First-principles data

1. C28H12F4N4O2S2 (space group P-1), pressurized to 2 GPa: HSEsol theoretical smallest direct gap 0.791 eV
2. SrMgGe4 (space group P6/mmm): r2SCAN volume 22.0 Å³ per atom
3. Nb2CoAl3 (space group Cmmm): r2SCAN density of states within about 0.2 eV of the Fermi level 0.478 states/eV per atom, spin polarisation near the Fermi level -18.12 %, largest spin moment on one atom 1.709 μB
4. Cs4IrS4 (space group C2/m): PBEsol (remark: not the ground state) net moment 0.33 μB per atom
5. FePt2Ni (space group P4/mmm), ε_[100] = -0.5%, uniaxial: EAM (force field) volume 12.7 Å³ per atom
6. Li2CdSiS2Te2 (space group C2): r2SCAN shear modulus (Hill average) 16.41 GPa, Young's modulus (Hill average) 42.87 GPa, Poisson's ratio (Hill average) 0.306, longitudinal speed of sound in a polycrystal 3.874 km/s, transverse speed of sound in a polycrystal 2.046 km/s
7. V2CrN (space group P6_3/mmc), lattice fixed to that of Ti2CrN: PBEsol net moment 0.36 μB per atom
8. CaCoNiPb2 (space group P4_2/mmc): r2SCAN net moment 0.31 μB per atom
9. Sc2Se3 (space group Fddd): HSE06 theoretical smallest direct gap 1.505 eV [expt.: band gap = 2.13 eV]
10. AgCa2GaTe4 (space group I-42m): r2SCAN theoretical smallest direct gap 1.733 eV
11. WRu3NiSi5 (space group P4mm): vdW-DF-cx density of states within about 0.2 eV of the Fermi level 0.455 states/eV per atom
12. BaF2 (space group P63/mmc), at 16 GPa: LDA volume 13.5 Å³ per atom [expt.: BaF2 (Fm-3m) at ambient pressure: volume = 19.86 Å³/atom (diffraction)]
13. In4Bi2Se9 (space group P-1): MACE-MPA-0+D3(BJ) (machine-learned potential) shear modulus (Hill average) 16.76 GPa, Young's modulus (Hill average) 43.20 GPa, Poisson's ratio (Hill average) 0.289
14. B-Ta2O5, +1.5% equibiaxial strain in (001): G0W0+BSE binding energy of the lowest direct exciton 0.426 eV, energy of the lowest bright exciton 4.267 eV, refractive index at 589 nm with excitons 2.421 [expt.: unstrained Ta2O5 (phase not stated): refractive index = 2.24 (single crystal, at 514.5 nm)]
15. NaLi3O4 (space group P-1), P-1 ordering, 44% unlike pairs: r2SCAN (remark: doubtful: the cells may differ in a second way, such as a distortion that only some of them made, so their differences needn't come from the stated change) volume 9.9 Å³ per atom
16. Hf2FeIr2CoGa2 (space group P-4m2): LDA density of states within about 0.2 eV of the Fermi level 0.486 states/eV per atom, spin polarisation near the Fermi level -12.13 %, largest spin moment on one atom 0.689 μB
17. CaAs (space group P63/mmc), started as wurtzite: LDA energy of formation -0.59 eV per atom
18. stannite-type Cu2CdSnTe4, ε_[110] = +3%, uniaxial: HSE06 theoretical band gap 0.57 eV
19. Zr5Cu2Al (space group I4/mmm): r2SCAN density of states within about 0.2 eV of the Fermi level 0.764 states/eV per atom
20. Ta4VPd (space group Amm2), ε_[100] = +3%, uniaxial: MACE-MPA-0 (machine-learned potential) energy relative to the unstrained cell 5.265 meV/atom, uniaxial stress, positive in tension 3.323 GPa
21. AgGaSe2 (space group R-3m): r2SCAN+D3(BJ) theoretical smallest direct gap 0.694 eV [expt.: AgGaSe2 (chalcopyrite, I-42d): band gap = 1.8 eV (298 K)]
22. Ta4ZrC4 (space group I4/m): PET-MAD-S 1.6 (machine-learned potential) bulk modulus 231 GPa
23. Y3GaO (space group Pm-3m): MACE-MPA-0 (machine-learned potential) energy of formation -1.48 eV per atom
24. Cd3Sn2Se2Te3 (space group C2/m), (001) plane strained biaxially by +1.5%, remaining dimensions unchanged: HSE06 theoretical band gap 0.00 eV
25. AsNO (space group Cc): PBEsol bulk modulus 39 GPa
26. MgMnH6 (space group P312): TASK (remark: not the ground state) hole mass (harmonic mean over directions) 0.760 m_e, largest spin moment on one atom 3.313 μB
27. InGaAl8As4P6 (space group Pm): r2SCAN (remark: doubtful) mean electron mass 0.34 electron masses
28. Mn2Cu3 (space group I4/mmm), lattice fixed to that of Mn2Au3: r2SCAN mean distance to the nearest neighbour 2.765 Å, mean distance from the Cu site to its 10 nearest neighbours 2.820 Å
29. SrZrN2 (space group I-42d), pressurized to 4.5 GPa: optB88-vdW theoretical band gap 2.29 eV
30. RhPt5 (space group Cmmm): r2SCAN bulk modulus 273 GPa
31. Ti5Al (space group Cmmm), (001) plane strained biaxially by +1.6%, remaining dimensions unchanged: PBEsol (remark: doubtful: the average over energy may be far from the value at the Fermi level itself, and can even change the other way) density of states within about 0.2 eV of the Fermi level 1.303 states/eV per atom
32. Sr2Zn3Al5 (space group P-4m2), +1.5% biaxial strain in the (110) plane: r2SCAN (remark: doubtful) density of states within about 0.2 eV of the Fermi level 0.337 states/eV per atom